[HSE06@PBE] Ca2Mg2OF6 [Pmmn], +1% biaxial strain in the (001) plane: calculated minimum direct band gap = 6.407 eV
[DFT-PBE] MgLa2TiO6 [P21/c], at 6 GPa: calculated band gap = 3.27 eV
[DFT-PBE] LaAs2AlO6 [R3], at 7.5 GPa: calculated band gap = 3.25 eV
[PBE+D3(BJ)] NbW₂MoSe₈ [Imm2, no. 44]: distance from niobium to the furthest atom in its first coordination sphere = 2.572 angstrom
[HSE06@PBE] ZrSiO₄ [P2, no. 3]: calculated minimum direct band gap = 6.721 eV
[DFT-PBEsol] Si₂CO₆ [C2, no. 5], at a pressure of 2.5 GPa: length of lattice vector a = 7.484 angstrom, length of lattice vector b = 4.793 angstrom, c-axis lattice parameter = 5.051 angstrom, density = 3.010 g/cc, average nearest-neighbor distance = 1.485 angstrom, minimum first-shell distance around O = 1.384 angstrom
[DFT (r2SCAN)] YLuRu6C4 [P6/mmm]: density of states within about 0.4 eV of the Fermi energy = 0.382 states/eV per atom
[DFT-PBEsol] InAl₂P₂As [Imm2, no. 44] (remark: without LO-TO splitting): highest optical phonon frequency at Γ = 415 1/cm
[DFT (r2SCAN)] BaMn3O4 [R-3c]: net spin moment = 0.00 μB/atom
[SCAN] Al₃P₂As [P3m1, no. 156], (0001) in-plane biaxial strain of +2.4%, no out-of-plane cell relaxation: calculated band gap = 1.82 eV
[DFT (r2SCAN)] δ3-MoN: length of lattice vector a = 5.749 angstrom, c-axis lattice parameter = 5.640 angstrom, density = 9.050 g/cc, average nearest-neighbor distance = 2.143 angstrom, shortest Mo nearest-neighbor distance = 2.129 angstrom [experiment: a = 5.725, c = 5.608 Å (hexagonal, superstructure cell with doubled axes); MoN (hexagonal): density = 9.2 g/cm³ (298 K)]
[PET-OMAD-S (machine-learned potential)] ordered Cd₀.₅Zn₀.₅Te [P4̄m2, no. 115]: lowest optical-branch frequency at the BZ center (negative for an imaginary mode) = 44.14 1/cm
[RPBE] Ru₂NbVN₄ [Cm, no. 8], (001) plane strained biaxially by +2.4%: density of states within about 0.2 eV of the Fermi energy = 0.567 states/eV per atom
[DFT-PBE] Zr₅CuPb₃ [P6₃/mcm, no. 193], at a pressure of 2 GPa (remark: without LO-TO splitting): highest optical phonon frequency at Γ = 230 1/cm
[DFT-PBE] TaNb2AsP2 [Cm], -1% uniaxial strain along [100]: energy relative to the unstrained structure = 1.077 meV atom⁻¹, σ (uniaxial, tension positive) = -1.961 GPa
[WC] CoCuAl₂ [R3m, no. 160], (101̄0) plane strained biaxially by +3%: net spin moment = 0.28 μB/atom
[DFT-PBEsol] Fe3CoPtNi [P4mm]: net spin moment = 1.84 μB/atom
[LAK] BiTaSe₄ [P6̄m2, no. 187]: density of states within about 0.2 eV of the Fermi energy = 0.695 states/eV per atom
[DFT (r2SCAN)] BaSb2Te4, sheet: EA = 4.39 eV
[PET-OMAD-S (machine-learned potential)] ordered Y₃In₀.₅Al₀.₅N₄ [C2/m, no. 12], ε_[100] = -0.75%, uniaxial (remark: without LO-TO splitting): highest optical phonon frequency at Γ = 607 1/cm
[PET-OMat-S (machine-learned potential)] Sr₂CuO₃ [Immm, no. 71]: cell volume per atom = 14.9 Å^3/atom [experiment: volume = 14.54 Å³/atom (diffraction)]
[HSEsol] AgCrZrS₄ [P2/m, no. 10], constrained to the AgCrZrSe₄ lattice: net spin moment = 0.43 μB/atom
[PET-OMAD-S+D3(BJ) (machine-learned potential)] NaCdP [P6₃mc, no. 186]: compression modulus = 33 GPa
[DFT-PBEsol] delta-WN [P6̄m2, no. 187], (0001) plane strained biaxially by +0.8%: density of states within about 0.2 eV of the Fermi energy = 0.503 states/eV per atom, avg. Fermi velocity vF = 7.149 10⁵ m/s, energy relative to the unstrained structure = 2.537 meV atom⁻¹, average in-plane stress (σxx + σyy)/2 (tensile > 0) = 5.031 GPa